Computed values

rSCAN gives CaInSnH in P3m1 an energy of formation of -0.4 eV per atom.
HSE06 predicts that AlNaCs<sub>2</sub>F<sub>6</sub> in Fm-3m (remark: doubtful: it includes the strain energy of another functional's geometry) has an energy of formation of -3.3 eV per atom.
PET-OMat-S (machine-learned potential) predicts that Cr<sub>5</sub>Mo in C2/m has an energy of formation of 0.1 eV per atom.
r²SCAN+rVV10 gives TiFe3CoAu in R3m (remark: doubtful) an energy of formation of -0.1 eV per atom.
AM05 predicts that ScNi<sub>2</sub>Ge<sub>2</sub> in I4/mmm has an energy of formation of -0.6 eV per atom.
PBEsol predicts that AlBaSiN<sub>3</sub> in P2<sub>1</sub> has an energy of formation of -1.3 eV per atom.
HSE06 predicts that SiO<sub>2</sub> (silicon dioxide) in C2/m has an energy of formation of -2.7 eV per atom. When SiO2 (P3121) is measured, the formation enthalpy is -910.9 kJ/mol (298 K, Kubaschewski thermochemical tables).
TM predicts that W<sub>2</sub>Nb<sub>2</sub>CN in I-4m2 (remark: doubtful: it includes the strain energy of another functional's geometry) has an energy of formation of -0.5 eV per atom.
HSE06 predicts that PdIrHf<sub>2</sub> in I4/mmm has an energy of formation of -0.9 eV per atom.
SevenNet-l3i5 (machine-learned potential) predicts that CaSr<sub>2</sub>BaS<sub>4</sub> in Cmmm has an energy of formation of -2.1 eV per atom.
MACE-MPA-0 (machine-learned potential) predicts that Al<sub>4</sub>ZrSc in F-43m has an energy of formation of -0.5 eV per atom.
r2SCAN gives MgInGa4S8 in F-43m an energy of formation of -0.8 eV per atom.
HSE06 predicts that Pb<sub>3</sub>SnMo<sub>4</sub>O<sub>16</sub> in R3 has an energy of formation of -1.8 eV per atom.
HSE06 predicts that BaAl<sub>2</sub>O<sub>4</sub> (barium monoaluminate) in P6<sub>3</sub>22 has an energy of formation of -3.2 eV per atom. As measured, BaAl2O4 (hexagonal, P63) has a formation enthalpy of -2324.2 kJ/mol, or -3.4412 eV/atom (298 K).
PBEsol predicts that Mg<sub>4</sub>SiGeO<sub>8</sub> in F-43m has an energy of formation of -2.6 eV per atom.
AM05 predicts that NbW in Pm-3m has an energy of formation of 0.0 eV per atom.